Experiment gives Ba2BiTaO6 (R-3) a band gap of 3.2 eV (film, 40 nm, optical absorption). HISS predicts that As substituting for Ta in Ba2BiTaO6 in R-3 (1 in 4) has a calculated widest band gap in the vicinity of the Fermi level of 2.183 eV and a calculated highest occupied to lowest unoccupied eigenvalue gap of 2.183 eV.
r2SCAN+D3(BJ) predicts that a neutral In vacancy (next to 1 Ga, 1 Se and 2 Te) in In3GaTe2Se2 in Pm (32-atom cell) has a calculated widest band gap in the vicinity of the Fermi level of 0.556 eV and a calculated highest occupied to lowest unoccupied eigenvalue gap of 0.000 eV.
DFT-PBEsol gives a neutral Ag-on-Si antisite in La₂AgSi₂ in P4/mbm (30-atom cell) a density of states within about 0.4 eV of the Fermi energy of 0.639 states/eV per atom.
DFT-r2SCAN predicts that Sr substituting for Zr in Zr4Co7Ge6 in Im-3m (1 in 8) (remark: doubtful: the average over energy may be far from the value at the Fermi level itself, and can even change the other way) has a density of states within about 0.4 eV of the Fermi energy of 0.435 states/eV per atom.
DFT-PBEsol predicts that Be3Zn2CdSe3Te3 in P31m has a static ε_r of 9.5.
DFT (LDA) gives a neutral Y-on-Al antisite in YSc₂AlN₄ in C2/m (32-atom cell, from the pure elements) (remark: doubtful: it includes the strain energy of another functional's geometry) a defect formation energy of -1.93 eV.
rVV10 gives a neutral Mo-on-Nb antisite (site 2 of 2) in ZrNb₂MoS₈ in P3m1 (36-atom cell) (remark: doubtful) a net μ_spin per cell of 1.566 μB.
DFT-PBEsol predicts that Ir₂RhAl₈ in Immm has a density of states within about 0.4 eV of the Fermi energy of 0.262 states/eV per atom, a G_Hill of 65.82 GPa, a VRH-averaged elastic modulus E of 172.9 GPa, a Hill-averaged Poisson ratio of 0.313, an isotropic aggregate V_P of 5.821 km s⁻¹ and a transverse elastic wave velocity in the polycrystal of 3.035 km s⁻¹.
DFT-PBEsol predicts that a neutral Pt-on-Fe antisite in FeCo₃Pt₄ in I4/mmm (32-atom cell) has a density of states within about 0.4 eV of the Fermi energy of 1.090 states/eV per atom, an electron spin polarization in an energy window around E_F of -46.26 %, a net μ_spin per cell of 36.98 μB and a max. atomic spin moment m_s of 2.970 μB.
DFT-PBEsol predicts that SrCu₂In₅ in C2/m has a V/N of 22.4 Å3/atom.
PBEsol+SOC gives a 2D form of RhMn₃Te₈ in R-3m (1 layer) a density of states within about 0.2 eV of the Fermi energy of 0.438 states/eV per atom, a max. atomic spin moment m_s of 3.019 μB and a magnitude of the largest atomic orbital magnetic moment of 0.066 μB.
mBEEF predicts that a 2D form of WMo₂S₆ in Cm (2 layers) (remark: doubtful) has a conduction band minimum below the vacuum level of 4.66 eV.
In the lab, MnGeN2 (Pna21) shows an ordered moment of 3.5 μB (for Mn, 298 K). DFT-PBEsol gives MnGeN₂ (manganese germanium nitride) in Pna2₁ a max. atomic spin moment m_s of 3.656 μB.
In the lab, Pd3Sn (Pm-3m) shows a volume of 15.71 Å³/atom (diffraction). DFT-r2SCAN predicts that Pd₃Sn in I4/mmm has a V/N of 16.0 Å3/atom.
DFT-r2SCAN gives a Ga substitutional on Al (site 2 of 4) in ScHf₃Al₈ in Cm (1 in 24) an a-axis lattice constant of 9.129 Å, a lattice constant b of 5.271 Å, a lattice constant c of 9.123 Å, a mean distance between the dopant and its 6 nearest neighbours of 2.623 Å and a relative variation of the volume per atom of -0.201 %.
DFT-r2SCAN predicts that HfZr₂Co₉ in R-3m has a density of states within about 0.4 eV of the Fermi energy of 1.390 states/eV per atom.
DFT-HSE06 predicts that a B substitutional on C in KNiAu₃C₆N₆ in P312 (1 in 12) has a calculated widest band gap in the vicinity of the Fermi level of 1.697 eV, a calculated highest occupied to lowest unoccupied eigenvalue gap of 1.228 eV, a net μ_spin per cell of 3 μB and a max. atomic spin moment m_s of 1.764 μB.
DFT-PBEsol gives V₂WFe₄Ga in Pmmm a V/N of 11.9 Å3/atom.
DFT (LDA) predicts that a Hg substitutional on Al (site 2 of 2) in CaAl₂O₄ (monocalcium aluminate) in P2₁/m (1 in 16) has a net μ_spin per cell of 1 μB and a max. atomic spin moment m_s of 0.249 μB.
DFT-HSE06 predicts that the (100) face of Cs₂RuO₂Cl₄ in I4/mmm (14.5 Å film) has a mean nearest-neighbor separation of 2.368 Å, a geometric slab thickness excluding atomic radii of 14.19 Å and a minimum atomic pair distance r_min of 1.690 Å.
WC predicts that the (110) surface of RuPtNi2 in P4/mmm (7.4 Å film) has a workfunction of 4.92 eV.
MACE-MPA-0 (machine-learned potential) gives a neutral Si vacancy (site 3 of 3) in Ti3Nb3Si4 in Amm2 (30-atom cell, from the pure elements) a defect formation energy of 3.03 eV.
DFT-PBEsol predicts that Ta₅CN₄ in P-6m2 has a density of states within about 0.4 eV of the Fermi energy of 0.302 states/eV per atom, a G_Hill of 238.6 GPa, a VRH-averaged elastic modulus E of 582.9 GPa, a stiffness matrix element C11 of 646.0 GPa, a stiffness matrix element C12 of 211.7 GPa and a stiffness matrix element C13 of 146.9 GPa.
DFT-r2SCAN gives a neutral As-on-S antisite in AgAsS in Pnma (48-atom cell, from the pure elements) a defect formation energy of 1.17 eV.